## trigonal LuYLa₂O₆ [P3m1], biaxially strained by -3% in the (0001) plane
SevenNet-l3i5 (machine-learned potential) results
atomic volume: 14.6 Å³ per atom

## orthorhombic NbTi₃Si₂Ge₂ [Pmmm]
r2SCAN meta-GGA results
ΔHf: -0.44 eV/atom

## ZrMo2O8, sheet
DFT (PBE) results
calculated minimum direct energy gap: 3.319 eV

## orthorhombic W₃TaO₈ [Pmmm], biaxially strained by -1.5% in the (100) plane
DFT (PBEsol) results
atomic volume: 11.0 Å³ per atom

## wurtzite cadmium sulphide [P6₃mc]
PET-OMat-S (machine-learned potential) results
G_VRH: 17.44 GPa
polycrystalline Young's modulus (Hill): 47.16 GPa
elastic constant C11: 77.25 GPa
elastic constant C12: 44.07 GPa
elastic constant C13: 37.20 GPa
elastic constant C33: 85.89 GPa
measured: shear modulus = 15 GPa (hexagonal, polycrystal, 293 K), Young's modulus = 42 GPa, C11 = 85.6 GPa, C12 = 53.21 GPa (hexagonal, single crystal, 298 K), C13 = 47.3 GPa, C33 = 93.8 GPa (hexagonal, single crystal, constant electric field)

## Cs2LiInI6 [P4/mmm]
revPBE+D3(BJ) results
atomic volume: 42.6 Å³ per atom

## AuInCl4 [C2/m]
PBEsol+D3(BJ) results
remark: doubtful: it includes the strain energy of another functional's geometry
ΔHf: -0.74 eV/atom

## tetragonal Ru₂LaRbO₆ [P4/mmm], using the KLaRu₂O₆ cell parameters
DFT-LDA results
DOS within ~0.2 eV of EF: 0.737 states/eV per atom
largest local spin magnetic moment μ_spin: 0.000 μB

## NaLaSn2O6 [I-42m], +2% biaxial strain in the (110) plane, other dimensions held
MACE-MPA-0 (machine-learned potential) results
strain energy per atom: 10.80 meV per atom
mean in-plane stress σ∥ (positive = tensile): 6.183 GPa

## Cu6SeS5 [Cm]
AM05 results
atomic volume: 16.8 Å³ per atom

## Mg2TiSn3O10 [Cm], +2.25% biaxial strain in the (001) plane
DFT-LDA results
mean in-plane stress σ∥ (positive = tensile): 6.854 GPa

## tetragonal AgCo₂ [I4/mcm]
DFT (PBEsol) results
DOS within ~0.2 eV of EF: 0.976 states/eV per atom
spin polarization around the Fermi energy: -66.59 %
largest local spin magnetic moment μ_spin: 1.773 μB

## rhombohedral Al₂PSb [R3m]
PBE+D3(BJ) results
atomic volume: 24.4 Å³ per atom

## rhombohedral Sn₂NiPtZr₂ [R3m], -1.5% [1-100] uniaxial strain
DFT (PBE) results
remark: doubtful
effective mass of electrons: 0.90 m_e

## cubic NbCaO₃
DFT (PBE) results
DOS within ~0.2 eV of EF: 0.248 states/eV per atom
G_VRH: 63.67 GPa
polycrystalline Young's modulus (Hill): 170.7 GPa
elastic constant C11: 354.4 GPa
elastic constant C12: 90.52 GPa
elastic constant C44: 37.22 GPa

## zinc oxide (ZnO), uniaxial [11-20] strain of +1%, laterally clamped
Tersoff (force field) results
lowest zone-center optical phonon frequency (negative if imaginary): 126.5 cm⁻¹

## monoclinic CrNb₂Se₄ [C2/m], +2% [100] uniaxial strain
r2SCAN meta-GGA results
remark: doubtful
atomic volume: 19.1 Å³ per atom
measured: unstrained CrNb2Se4 (C2/m): volume = 19.17 Å³/atom (diffraction)

## cinnabar-type HgSe [P3221], +0.5% biaxial strain in the (0001) plane
SevenNet-l3i5+D3(BJ) (machine-learned potential) results
atomic volume: 26.3 Å³ per atom
measured: unstrained HgSe (F-43m): volume = 28.07 Å³/atom (diffraction)

## trigonal Al₂GaN₃ [P3m1], (10-10) biaxial strain, ε∥ = +1.5%, ε⊥ = 0
DFT (PBE) results
effective mass of electrons: 0.23 m_e

## Sn2NbTiO6 [I4mm]
MS2 results
remark: doubtful: it includes the strain energy of another functional's geometry
ΔHf: -2.17 eV/atom

## monoclinic aluminum tantalate (AlTaO₄) [C2/m], P-1 configuration, 65% heteroatomic pairs
MACE-MPA-0 (machine-learned potential) results
energy relative to the C2/m ordering: 61.17 meV per atom

## rhombohedral PbZn₂GeO₆ [R3]
MACE-MPA-0 (machine-learned potential) results
remark: without LO-TO splitting
highest Γ-point phonon frequency: 591 cm⁻¹

## orthorhombic VCoO₄ [Cmmm], (010) biaxial strain, ε∥ = +1%, ε⊥ = 0
DFT (PBEsol) results
average nearest-neighbour interatomic distance: 1.872 Å
shortest V–X distance (X in the first shell): 1.886 Å
maximum first-shell V–neighbour separation r_max: 1.896 Å

## Li4Cu2GeSb [P-4m2], +3.6% biaxial strain in the (100) plane, other dimensions held
DFT (PBEsol) results
DOS within ~0.2 eV of EF: 0.215 states/eV per atom

## rhombohedral Sn₂CdMgO₆ [R3]
r2SCAN meta-GGA results
calculated band gap Eg: 2.18 eV

## tetragonal CuAgRbBr₄ [P4₂/mmc]
DFT-LDA results
DOS within ~0.4 eV of EF: 0.211 states/eV per atom

## cubic CuMgN [F-43m]
LAK results
ΔHf: -0.04 eV/atom

## LiSbSe2 [Pmmn]
HSEsol results
calculated band gap Eg: 0.35 eV

## villiaumite (sodium fluoride), shear strain of +3% between the [001] and [110] directions
PBE+D3 results
calculated band gap Eg: 6.25 eV
measured: unstrained NaF (NaCl structure, Fm-3m): band gap = 11.6 eV

## trigonal Cu₃NiCo₂ [P-3m1]
DFT (PBE) results
DOS within ~0.2 eV of EF: 0.813 states/eV per atom
spin polarization around the Fermi energy: -60.68 %
largest local spin magnetic moment μ_spin: 1.642 μB

## B20 cobalt monosilicide, uniaxial [001] strain of -3%, laterally clamped
DFT (PBEsol) results
average nearest-neighbour interatomic distance: 2.270 Å
shortest Si–X distance (X in the first shell): 2.270 Å
maximum first-shell Si–neighbour separation r_max: 2.719 Å

## bcc magnesium
rSCAN results
remark: doubtful: it includes the strain energy of another functional's geometry
energy with respect to the hexagonal close-packed structure: 30.69 meV per atom